Q: What does r2SCAN+U give for Y$_{2}$CoFeO$_{6}$ (C2/m)?
A: The formation energy is -2.68 eV/atom.

Task: estimate the r2SCAN result for Li$_{2}$V$_{2}$SeS$_{3}$ (P3m1).
Answer: formation energy -1.27 eV/atom

Q: What does r2SCAN+rVV10 give for BaMgBiSb (I4/mmm)?
A: The formation energy is -0.91 eV/atom.

Q: What does r2SCAN give for La6SiN4 (Cmcm)?
A: The formation energy is -1.27 eV/atom.

Q: What does r2SCAN+U give for a configurationally random alloy of Zn(V$_{x}$Al$_{1-x}$)$_{2}$O$_{4}$ (x = 0.125) (I4$_{1}$/amd)?
A: The formation energy is -2.89 eV/atom.

Q: What does r2SCAN give for NdSm$_{4}$N$_{5}$ (I4)?
A: The formation energy is -1.71 eV/atom.

Task: estimate the r2SCAN result for cerium monophosphide (Cmmm).
Answer: formation energy -1.38 eV/atom

Task: estimate the PBE0 result for half-Heusler LuPtBi (F$\bar{4}$3m).
Answer: formation energy -1.19 eV/atom

Task: estimate the revTPSS result for alpha-Cs3Sb2Cl9 (P321).
Answer: formation energy -1.48 eV/atom

Q: What does r2SCAN give for Sm6Co2In (Immm)?
A: The formation energy is -0.18 eV/atom.

Task: estimate the r2SCAN+rVV10 result for Y$_{3}$InSe (Pnma).
Answer: formation energy -1.11 eV/atom

Q: What does r2SCAN give for Y3Zn2In (P4/mmm)?
A: The formation energy is -0.47 eV/atom.

Task: estimate the r2SCAN result for Ni$_{3}$Pd$_{5}$ (Cmmm).
Answer: formation energy 0.02 eV/atom

Q: What does r2SCAN+rVV10 give for Cs$_{2}$LiNpCl$_{6}$ (Fm$\bar{3}$m)?
A: The formation energy is -2.41 eV/atom.

Task: estimate the r2SCAN result for Sr$_{3}$Ru(CN)$_{3}$ (P6$_{3}$/m).
Answer: formation energy -0.69 eV/atom

Task: estimate the r2SCAN+rVV10 result for Cs8Au3Br4 (C2/m).
Answer: formation energy -1.15 eV/atom

Q: What does r2SCAN give for LaYGaGe (Amm2)?
A: The formation energy is -0.86 eV/atom.

Q: What does r2SCAN0 give for Er$_{2}$CdS$_{4}$ (Fd$\bar{3}$m)?
A: The formation energy is -2.06 eV/atom.

Q: What does PBE0 give for cubic Laves phase GdPt$_{2}$?
A: The formation energy is -1.18 eV/atom.
Measurements on it find a formation enthalpy of -299.9 kJ/mol (powder, direct synthesis calorimetry).

Task: estimate the AM05 result for marcasite-type osmium diantimonide.
Answer: formation energy -0.01 eV/atom
Experiment gives OsSb2 (Pnnm) a formation enthalpy of -22.2 kJ/mol (powder, high-temperature direct synthesis calorimetry).

Q: What does r2SCAN give for NiPt$_{5}$Bi (P4/mmm)?
A: The formation energy is -0.07 eV/atom.

Task: estimate the r2SCAN result for a configurationally random alloy of Ir$_{x}$Ti$_{1-x}$O$_{2}$ (x = 0.5) (P4$_{2}$/mnm).
Answer: formation energy -2.09 eV/atom

Task: estimate the r2SCAN result for Zr3CoP2 (P21/m).
Answer: formation energy -1.19 eV/atom

Task: estimate the r2SCAN+rVV10 result for Ba$_{3}$Sr$_{2}$Sb$_{3}$ (P6$_{3}$/mcm).
Answer: formation energy -1.24 eV/atom

Task: estimate the r2SCAN result for Rb$_{2}$AmO$_{3}$ (C2/m).
Answer: formation energy -2.25 eV/atom

Q: What does r2SCAN give for orthorhombic YMn₃Ni₂ (Amm2)?
A: The formation energy is -0.23 eV/atom.

Task: estimate the B3LYP result for VCo$_{3}$ (P6$_{3}$/mmc).
Answer: formation energy 0.00 eV/atom

Q: What does r2SCAN give for Ca$_{6}$N$_{3}$Se (P2$_{1}$/m)?
A: The formation energy is -1.13 eV/atom.

Q: What does PBE0 give for C15 NdPt$_{2}$?
A: The formation energy is -1.20 eV/atom.
In the lab, NdPt2 (Fd-3m) shows a formation enthalpy of -293.8 kJ/mol (powder, direct synthesis calorimetry).

Q: What does r2SCAN give for Cs$_{2}$KNp$_{2}$O$_{7}$ (P2$_{1}$)?
A: The formation energy is -2.80 eV/atom.

Q: What does r2SCAN give for NaTeF$_{6}$ (P312)?
A: The formation energy is -2.33 eV/atom.

Q: What does r2SCAN give for Sr5NbN4F2 (Amm2)?
A: The formation energy is -1.81 eV/atom.